The (11-20) face of rhombohedral ordered ZnS0.5Se0.5 in R3m, no. 160 (film thickness 7.8 Å) was studied in DFT (LDA), where its calculated Eg^dir equals 2.114 eV. The (11-20) face of wurtzite InN in P63mc, no. 186 (film thickness 3.6 Å) was studied in DFT-PBE, where its calculated Eg^dir equals 1.285 eV. Experimentally, bulk InN (P63mc) has a band gap of 0.7 eV (photoluminescence). orthorhombic ordered Hf0.5Ti0.5O2 in P21212, no. 18 was studied in DFT-r2SCAN, where its calculated Eg^dir equals 3.130 eV. orthorhombic BaAg2SnS4 in I222, no. 23 was studied in WC, where its calculated Eg^dir equals 0.886 eV. zinc-blende GaAs in F-43m was studied in DFT-PBEsol (remark: doubtful: the gap is so narrow that the bands may be crossed or inverted), where its calculated Eg^dir equals 0.018 eV. As measured, GaAs (F-43m) has a band gap of 1.42 eV (sphalerite, 298 K). A (100) slab of HfO2 (around 10 angstroms thick, outermost oxygen swapped out for selenium) was studied in HSE06@PBE, where its calculated Eg^dir equals 1.308 eV. The (11-20) face of rhombohedral CaTlScN2 in R3m, no. 160 (film thickness 5.1 Å) was studied in DFT-PBE, where its calculated Eg^dir equals 1.149 eV. The (11-20) face of hexagonal CaCdGeP2 in P63mc, no. 186 (film thickness 4.0 Å) was studied in DFT-PBE, where its calculated Eg^dir equals 0.713 eV. beta-Sn3N4 was studied in DFT-PBE, where its calculated Eg^dir equals 0.198 eV. In experiments on Sn3N4 (Fd-3m), the band gap is 1.6 eV (powder, soft X-ray absorption and emission spectroscopy). Within DFT-PBE, the (110) face of tetragonal ordered PbS0.8Te0.2 in I4/m, no. 87 (film thickness 6.7 Å) is found to have a calculated Eg^dir of 0.793 eV. Within DFT (LDA), a nanosheet of 1T-SnSe2 (5-layer) is found to have a calculated Eg^dir of 0.715 eV. As measured, bulk SnSe2 (CdI2 type (C6), P-3m1) has a smallest direct gap of 1.62 eV (direct transition, optical absorption). Within HSE06@PBE, the (010) face of orthorhombic CdHgZnTe3 in Imm2, no. 44 (film thickness 11.4 Å) is found to have a calculated Eg^dir of 1.557 eV. Within HSE06@PBE, a nanosheet of orthorhombic GeS in Pnma, no. 62 (2-layer) is found to have a calculated Eg^dir of 2.274 eV. Experimentally, bulk GeS (Pnma) has a smallest direct gap of 1.6 eV (single crystal, room-temperature absorption). The (11-20) surface of Cd3HgSeTe3 in R3m (6.8 Å film) was studied in DFT-PBEsol, where its calculated Eg^dir equals 1.246 eV. Within PBEsol+D3, the (110) face of zinc-blende ZnS (film thickness 7.6 Å) is found to have a calculated Eg^dir of 2.462 eV. Experimentally, bulk ZnS (sphalerite, F-43m) has a band gap of 3.54 eV (298 K). The (111) face of cubic Cs2SnI6 in Fm-3m, no. 225 (film thickness 13.9 Å) was studied in AM05, where its calculated Eg^dir equals 0.413 eV. The (111) face of α-Li2O (film thickness 8.0 Å) was studied in HSE06@PBE, where its calculated Eg^dir equals 4.298 eV. The (11-20) face of rhombohedral B2CS in R3m, no. 160 (film thickness 8.7 Å) was studied in HSE06@PBE, where its calculated Eg^dir equals 1.928 eV. Within HSE06@PBE, a sheet of BAs in P-6m2 (1 layer) is found to have a calculated Eg^dir of 1.192 eV. In experiments on bulk BAs (F-43m), the smallest direct gap is 4.12 eV (298 K, ellipsometry). The (11-20) face of rhombohedral Ca2PI in R-3m, no. 166 (film thickness 17.2 Å) was studied in PBE0@PBE, where its calculated Eg^dir equals 3.006 eV. The (110) surface of zinc-blende SiGe in F-43m (11.7 Å film, hydrogen-capped) was studied in DFT-PBE, where its calculated Eg^dir equals 0.968 eV. A (110) slab of Na2Te (around 8 angstroms thick, outermost sodium swapped out for lithium) was studied in HSE06@PBE, where its calculated Eg^dir equals 2.988 eV. The (100) surface of Cd2SSe in Pmn21 (4.2 Å film) was studied in HSE06@PBE, where its calculated Eg^dir equals 3.158 eV. Within DFT-r2SCAN, orthorhombic Ba2PdO3 in Immm, no. 71 is found to have a calculated Eg^dir of 0.809 eV. The (110) face of rutile ZnF2 in P42/mnm, no. 136 (film thickness 13.3 Å) was studied in HSE06@PBE, where its calculated Eg^dir equals 5.533 eV. Experimentally, bulk ZnF2 (P42/mnm) has a band gap of 7.0 eV. The (11-20) face of trigonal ZnSiN2 in P3m1, no. 156 (film thickness 7.6 Å) was studied in HSEsol, where its calculated Eg^dir equals 2.305 eV. A nanosheet of monoclinic SnPtS4 in P2/m, no. 10 (2-layer) was studied in HSE06@PBE, where its calculated Eg^dir equals 2.207 eV. Within PBE+D3(BJ), a nanosheet of romarchite (SnO) (2-layer) is found to have a calculated Eg^dir of 2.190 eV. Experimentally, bulk SnO (P4/nmm) has a smallest direct gap of 2.27 eV. The (11-20) face of trigonal CuInTe2 in P3m1, no. 156 (film thickness 6.6 Å) was studied in DFT-HSE06, where its calculated Eg^dir equals 1.115 eV. As measured, bulk CuInTe2 (I-42d) has a band gap of 1.06 eV. Within rev-vdW-DF2, a nanosheet of monoclinic ordered SnS0.5Se1.5 in Pc, no. 7 (2-layer) is found to have a calculated Eg^dir of 0.770 eV. Within HSE06@PBE, the (10-10) surface of wurtzite ZnSe in P63mc (6.9 Å film) is found to have a calculated Eg^dir of 2.862 eV. Experiment gives bulk ZnSe (wurtzite, P63mc) a band gap of 2.8 eV. Within HSE06@PBE, the (0001) surface of beta-Ge3N4 in P63/m (6.2 Å film) is found to have a calculated Eg^dir of 2.404 eV.